Calculated properties

W6CdSiSe6 [P-6]; WC; atomic volume: 18.9 Å³ per atom
Mg2GeSiN4 [Pc], +2% uniaxial strain along [100], other dimensions held; rSCAN; conduction-band effective mass: 0.31 mₑ
ScGe₂SbSe₅ [P3m1]; DFT-LDA; formation energy from the elements: -0.68 eV atom⁻¹
Sr₃AlAs₃ [Cmce], ε_[100] = -3%, uniaxial; HSE06@PBE; computed Eg (direct): 1.650 eV
LiCl [P63mc], +4.5% shear strain between [0001] and [11-20]; PBE+D3; ε(0): 4.6; vs measured: unstrained LiCl (Fm-3m): static permittivity 11.95
zinc-blende gallium monoarsenide [F4̄3m], ε_[001] = -1%, uniaxial; Tersoff (force field); softest optical mode frequency at q = 0 (negative if unstable): 349.5 cm-1
low quartz (silicon(IV) oxide), ε_[112̄0] = +2%, uniaxial; Vashishta (force field); atomic volume: 12.7 Å³ per atom; vs measured: unstrained SiO2 (P3221): volume 12.56 Å³/atom (298 K, diffraction)
CrAl₅ [P6₃22], biaxial ε∥ = +0.75%, (0001) plane; DFT (PBE); cell parameter a: 4.865 angstrom; c-axis lattice parameter: 8.730 angstrom; theoretical density: 3.469 g/cm³; mean distance to the closest neighbouring atom: 2.713 angstrom; smallest first-neighbour distance of chromium: 2.707 angstrom; longest Cr bond length in the first coordination shell: 2.809 angstrom
MnP-type FeAs [Pnma], -1.5% biaxial strain in the (100) plane; DFT (PBEsol); longest As bond length in the first coordination shell: 2.433 angstrom; ε⊥ (normal to the (100) plane): 1.253 %
Sr₂HfTiO₆ [P4/mmm], (001)-plane biaxial strain: +3%, cell clamped out of plane; DFT (PBEsol); strain energy: 28.51 meV atom⁻¹; ⟨σ∥⟩ (tension positive): 11.23 GPa
lutetium scandium oxide [P3m1], cell parameters taken from GdScO₃; HSEsol; computed VBM–CBM gap: 5.11 eV
CuCo₂Ni [P3m1]; DFT (PBEsol); theoretical density: 9.402 g/cm³; mean distance to the closest neighbouring atom: 2.422 angstrom; cell parameter a: 2.464 angstrom; c-axis lattice parameter: 8.063 angstrom; ⟨dNN⟩ (Cu site, 12-fold coordination): 2.492 angstrom
Li₈Fe₃Pt₃Si₂ [R32]; DFT (PBE); atomic volume: 13.9 Å³ per atom
MgPbO₃ [R3c], at p = 5 GPa; HSE06@PBE; computed VBM–CBM gap: 2.18 eV
Ge2Si5C5 [Cm], at 4.5 GPa; DFT (PBE); computed VBM–CBM gap: 0.00 eV
HfZr3O8 [C2/m]; DFT (PBEsol); cell parameter a: 9.686 angstrom; cell parameter along the b axis: 6.464 angstrom; c-axis lattice parameter: 4.843 angstrom; theoretical density: 6.355 g/cm³; mean distance to the closest neighbouring atom: 2.085 angstrom; conventional-cell β: 90.06 degrees
ordered Ta₀.₅Nb₀.₅O₂ [Cmmm]; MACE-MPA-0 (machine-learned potential); bulk modulus K: 227 GPa
calcium titanium trioxide [P4mm]; DFT (PBE); atomic volume: 12.8 Å³ per atom; vs measured: CaTiO3 (Pnma): volume 11.18 Å³/atom (diffraction)
HfV₃O₈ [C2/m]; PET-OMat-S (machine-learned potential) (remark: without LO-TO splitting); highest Γ-point phonon frequency: 774 cm-1
MnCoP [P6̄2m]; MACE-MPA-0 (machine-learned potential); softest optical mode frequency at q = 0 (negative if unstable): 130.6 cm-1
ordered GeS₀.₅Se₀.₅, isolated sheet, uniaxially strained by +1% along a shortest lattice vector; hybrid DFT (HSE06); electron affinity χ: 3.13 eV
chromium monosilicide [P6₃/mmc]; DFT (PBE); theoretical density: 3.821 g/cm³; mean distance to the closest neighbouring atom: 2.330 angstrom; cell parameter a: 4.153 angstrom; c-axis lattice parameter: 4.660 angstrom; shortest Cr–X distance (X any atom): 2.330 angstrom; vs measured: CrSi (B20, P213): density 5.38 g/cm³
Mo₄AlCP₂ [P3̄m1]; DFT (r2SCAN); electronic density of states near the Fermi level (within about 0.2 eV): 0.687 states/eV per atom
B₄P₂AsSb [Pmm2], ε_[001] = +2%, uniaxial; DFT (PBEsol); atomic volume: 13.7 Å³ per atom